Computed values

Formula & Symmetry & Theory & Shear elastic modulus [GPa] & Young's modulus [GPa] & expt. \\
\hline
monoclinic Gd$_5$C$_2$Cl$_9$ & P2$_1$/c & DFT (r2SCAN) & 11 & 28 & - \\
tetragonal Mg$_3$MnTe$_4$ & I-42m & DFT (r2SCAN) & 13 & 36 & - \\
cubic Mn$_6$Ni$_{16}$Si$_7$ & Fm-3m & DFT (r2SCAN) & 93 & 238 & Young's modulus 220 GPa (polycrystal, Berkovich nanoindentation) \\
rhombohedral Zr$_3$NbC$_4$ & R-3m & DFT (r2SCAN) & 187 & 449 & - \\
tetragonal HoMn$_2$Si$_2$ & I4/mmm & DFT (r2SCAN) & 90 & 221 & - \\
Heusler ScPd$_2$Al & - & DFT (r2SCAN) & 45 & 121 & - \\
Ca3V2Si3O12 & Ia-3d & r²SCAN+U & 79 & 202 & - \\
cubic TlAs & F-43m & DFT (r2SCAN) & 22 & 56 & - \\
orthorhombic YZr & Pbcm & DFT (PBEsol) & 20 & 54 & - \\
orthorhombic KCuTiSe$_3$ & Cmcm & DFT (r2SCAN) & 24 & 59 & - \\
monoclinic CaFeSi$_2$O$_6$ & C2/c & r²SCAN+U & 51 & 134 & shear modulus 61 GPa (hedenbergite, single crystal, 298 K, isotropic aggregate value) \\
delafossite CoPdO2 & R-3m & DFT (r2SCAN) & 97 & 255 & - \\
CaTiAs2 & R-3m & DFT (r2SCAN) & 48 & 119 & - \\
TlSc4S3 & P63/mmc & DFT (r2SCAN) & 51 & 129 & - \\
NiSnO3 & R-3 & DFT (r2SCAN) & 82 & 215 & - \\
monoclinic LaIn$_3$S$_6$ & P2$_1$/m & r²SCAN+rVV10 & 29 & 78 & - \\